formula, space group, case, observed, theory, remark, highest zone-center phonon [cm-1]
platinum diantimonide (PtSb2), Fm-3m, -, "PtSb2 (Pa-3): highest zone-centre phonon 202 cm⁻¹ (single crystal, 295 K, far-infrared reflectivity)", SevenNet-l3i5 (machine-learned potential), without LO-TO splitting, 44
GeSi5, Imm2, at 4 GPa, -, DFT-PBEsol, without LO-TO splitting, 522
LaYMn2Os2P4, C222, -, -, HSE03, without LO-TO splitting, 484
Sc2TiGaO, P4/mmm, -, -, SevenNet-0 (machine-learned potential), doubtful: it relaxed to a cell whose proportions differ from the given one's by over 8%; without LO-TO splitting, 432
MgCd4Hg3S8, P3m1, -, -, DFT-PBEsol, without LO-TO splitting, 355
Ra2LaSbO6, R-3, -, -, PET-MAD-S 1.6 (machine-learned potential), without LO-TO splitting, 674
ordered Sn0.5Ge0.5O2, I-4m2, at 5 GPa, -, DFT (r2SCAN), without LO-TO splitting, 850
SnZr2Se3S3, P1, -, -, MACE-MPA-0+D3(BJ) (machine-learned potential), without LO-TO splitting, 297
IrRh2Al3, Cmmm, -, -, DFT-PBEsol, without LO-TO splitting, 358
Mg3Ta2O8, R-3m, -, -, DFT-PBEsol, without LO-TO splitting, 869
manganese metagermanate ilmenite, -, -, -, hybrid DFT (HSE06), without LO-TO splitting, 712
CaZr2Ir2, I4/mmm, "+3% biaxial strain in the (001) plane, other dimensions held", -, hybrid DFT (HSE06), without LO-TO splitting, 224